Formula; Space group; Case; Method; Remark; Result; lab value
B2 TiRu; Pm-3m; -; r²SCAN; -; "lattice constant a 3.071 Å; density 8.536 g/cm³; mean distance to the nearest neighbour 2.660 Å; mean distance from Ti to its 8 nearest neighbours 2.660 Å"; a = 3.07 Å (diffraction)
TiScP2; R-3m, rhombohedral; -; r²SCAN+SOC; -; "density of states within about 0.2 eV of the Fermi level 0.512 states/eV per atom; mean Fermi velocity 4.380 10⁵ m/s"; -
PtZr2S4Se2; C2/m, monoclinic; -; rVV10; -; energy of formation -1.17 eV per atom; -
MnCrCaP2; I-4m2, tetragonal; +1.5% (100) biaxial strain; r²SCAN; doubtful; volume 16.9 Å³ per atom; -
Ga3InSb3As; Pmm2, orthorhombic; uniaxial [100] strain of +1.5%, laterally clamped; HSE; -; calculated smallest direct gap 0.217 eV; -
Cs5AgO2Te; P4/mmm; -; PET-OMat-S (machine-learned potential); -; "elastic constant C44 4.33 GPa; Poisson's ratio (Hill average) 0.325; longitudinal speed of sound in a polycrystal 2.435 km/s; transverse speed of sound in a polycrystal 1.240 km/s; elastic Debye temperature 120.2 K"; -
AgInTe2; I-42d; -; PET-MAD-S 1.6 (machine-learned potential); -; volume 34.0 Å³ per atom; volume = 33.02 Å³/atom (diffraction)
CdRbP; P6_3/mmc, hexagonal; -; B3LYP; -; calculated smallest direct gap 1.170 eV; -
TaFeTeSe2; Pm, monoclinic; -; r²SCAN; "not the ground state; doubtful: it includes the strain energy of another functional's geometry"; energy of mixing from FeTaTe3 and FeTaSe3 in the P21/m structure 1.913 meV/atom; -
VTaC2; Pmmn, orthorhombic; -; GGA-PBEsol; -; elastic Debye temperature 687.7 K; -
MoNb2Zr; Cmmm, orthorhombic; -; MACE-MPA-0 (machine-learned potential); -; highest zone-centre vibration of the computed cell 195.6 cm⁻¹; -
Al4SbAsBi2; I-4, tetragonal; lattice fixed to that of Ga4SbAsBi2; r²SCAN; -; "mean distance to the nearest neighbour 2.571 Å; mean distance from the Al site to its 4 nearest neighbours 2.654 Å"; -